DFT results

* trigonal ordered ZnSe0.625Te0.375 (space group P3m1): Stillinger-Weber (force field) (remark: without LO-TO splitting) highest-frequency Γ mode without LO–TO splitting 324 cm⁻¹
* rhombohedral ordered Ga0.25Al0.75P0.5As0.5 (space group R3m), with the lattice vectors of GaAl3P2Sb2: N12 (remark: without LO-TO splitting) highest-frequency Γ mode without LO–TO splitting 390 cm⁻¹
* hexagonal titanium copper silicide Ti3Cu4Si2 (space group P-62m): MACE-MPA-0 (machine-learned potential) (remark: without LO-TO splitting) highest-frequency Γ mode without LO–TO splitting 339 cm⁻¹
* tetragonal silver zinc tin sulfide Ag2ZnSnS4 (space group I-42m), (110)-plane biaxial strain: +0.5%: DFT-r2SCAN (remark: without LO-TO splitting) highest-frequency Γ mode without LO–TO splitting 336 cm⁻¹
* tetragonal ordered Si2.5Ge0.5C2 (space group I-4m2): PET-MAD-S 1.6 (machine-learned potential) (remark: without LO-TO splitting) highest-frequency Γ mode without LO–TO splitting 835 cm⁻¹
* tetragonal cadmium indium selenide CdIn2Se4 (space group I-42m): DFT-PBEsol (remark: without LO-TO splitting) highest-frequency Γ mode without LO–TO splitting 211 cm⁻¹
* cubic intermetallic AlZn3 (space group Pm-3m), with the lattice vectors of AlPd3: DFT-PBEsol (remark: without LO-TO splitting) highest-frequency Γ mode without LO–TO splitting 259 cm⁻¹
* Rb2LiIrBr6 (space group P-3m1): DFT-HSE06 (remark: without LO-TO splitting) highest-frequency Γ mode without LO–TO splitting 260 cm⁻¹
* tetragonal intermetallic ZrTiPt (space group P4/nmm): DFT-PBEsol (remark: without LO-TO splitting) highest-frequency Γ mode without LO–TO splitting 299 cm⁻¹
* orthorhombic barium strontium copper oxide BaSrCu3O5 (space group Amm2), (001)-plane biaxial strain: -2%: MACE-MPA-0 (machine-learned potential) (remark: without LO-TO splitting) highest-frequency Γ mode without LO–TO splitting 531 cm⁻¹
* trigonal C5CrSi3Ti (space group P3m1), (0001)-plane biaxial strain: -0.5%: CHGNet 0.3.0 (machine-learned potential) (remark: without LO-TO splitting) highest-frequency Γ mode without LO–TO splitting 800 cm⁻¹
* orthorhombic intermetallic Ni2TaAl3 (space group Cmmm): DFT-r2SCAN (remark: without LO-TO splitting) highest-frequency Γ mode without LO–TO splitting 403 cm⁻¹
* triclinic BiBr3Cl3CsHg (space group P1): DFT-PBEsol (remark: doubtful: it relaxed to a cell whose proportions differ from the given one's by over 8%; without LO-TO splitting) highest-frequency Γ mode without LO–TO splitting 232 cm⁻¹
* rhombohedral thallium gallium aluminum nitride Tl2Ga2AlN5 (space group R3m): DFT-PBEsol (remark: without LO-TO splitting) highest-frequency Γ mode without LO–TO splitting 728 cm⁻¹
* orthorhombic intermetallic VCrPt4 (space group Pmmm), [010] axis strained by +3%, remaining dimensions unchanged: DFT-r2SCAN (remark: doubtful; without LO-TO splitting) highest-frequency Γ mode without LO–TO splitting 213 cm⁻¹
* rhombohedral intermetallic La4Mg3Ga (space group R-3m): DFT-HSE06 (remark: without LO-TO splitting) highest-frequency Γ mode without LO–TO splitting 204 cm⁻¹
* hexagonal hafnium germanide HfGe2 (space group P6_222), with the lattice vectors of TaGe2: SevenNet-0 (machine-learned potential) (remark: without LO-TO splitting) highest-frequency Γ mode without LO–TO splitting 212 cm⁻¹
* orthorhombic nickel germanide NiGe (space group Pmmn), with the lattice vectors of NiSi: PET-MAD-S 1.6 (machine-learned potential) (remark: without LO-TO splitting) highest-frequency Γ mode without LO–TO splitting 342 cm⁻¹
* tetragonal lithium zinc tin telluride Li2ZnSnTe4 (space group I-42m): DFT-PBEsol (remark: without LO-TO splitting) highest-frequency Γ mode without LO–TO splitting 339 cm⁻¹
* trigonal ordered PbSn2Se2.5Te0.5 (space group P3m1): MACE-MPA-0 (machine-learned potential) (remark: without LO-TO splitting) highest-frequency Γ mode without LO–TO splitting 156 cm⁻¹
* Mg2SSe (space group R-3m): DFT-r2SCAN (remark: without LO-TO splitting) highest-frequency Γ mode without LO–TO splitting 351 cm⁻¹
* orthorhombic scandium sulfide Sc2S3 (space group Pbcn): MACE-MPA-0 (machine-learned potential) (remark: without LO-TO splitting) highest-frequency Γ mode without LO–TO splitting 317 cm⁻¹
* monoclinic ordered LiBS0.5TeSe0.5 (space group C2): PET-MAD-S 1.6 (machine-learned potential) (remark: without LO-TO splitting) highest-frequency Γ mode without LO–TO splitting 619 cm⁻¹
* orthorhombic intermetallic TaRu5 (space group Cmmm): DFT-HSE06 (remark: without LO-TO splitting) highest-frequency Γ mode without LO–TO splitting 252 cm⁻¹
* monoclinic PRuSe (space group P2_1/c): DFT-r2SCAN (remark: without LO-TO splitting) highest-frequency Γ mode without LO–TO splitting 382 cm⁻¹
* tetragonal intermetallic ZrNbRu (space group I4mm), with the lattice vectors of TaNbRu: DFT-PBEsol (remark: without LO-TO splitting) highest-frequency Γ mode without LO–TO splitting 277 cm⁻¹
* β-Si3N4 (space group P63/m), +3.38% shear strain between [0001] and [11-20]: GFN1-xTB (tight binding) (remark: without LO-TO splitting) highest-frequency Γ mode without LO–TO splitting 849 cm⁻¹ [observed: unstrained Si3N4 (P63/m): highest zone-centre phonon = 1047 cm⁻¹ (Raman)]
* tetragonal intermetallic CaRu2Al3 (space group P4/mmm): DFT-r2SCAN (remark: without LO-TO splitting) highest-frequency Γ mode without LO–TO splitting 397 cm⁻¹
* cubic niobium tungsten oxide Nb3WO8 (space group Pm-3m), +1.6% uniaxial deformation along [111]: SevenNet-l3i5 (machine-learned potential) (remark: without LO-TO splitting) highest-frequency Γ mode without LO–TO splitting 561 cm⁻¹
* triclinic SeTe2 (space group P1): DFT (LDA) (remark: doubtful: the cells may differ in a second way, such as a distortion that only some of them made, so their differences needn't come from the stated change; without LO-TO splitting) highest-frequency Γ mode without LO–TO splitting 162 cm⁻¹
* PbCdSn2Se4 (space group P2/m), +1.5% uniaxial strain along [100]: PET-MAD-S 1.6 (machine-learned potential) (remark: without LO-TO splitting) highest-frequency Γ mode without LO–TO splitting 147 cm⁻¹
* infinite-layer CaFeO2 (space group P4/mmm), with the lattice vectors of CaCuO2: DFT-r2SCAN (remark: without LO-TO splitting) highest-frequency Γ mode without LO–TO splitting 608 cm⁻¹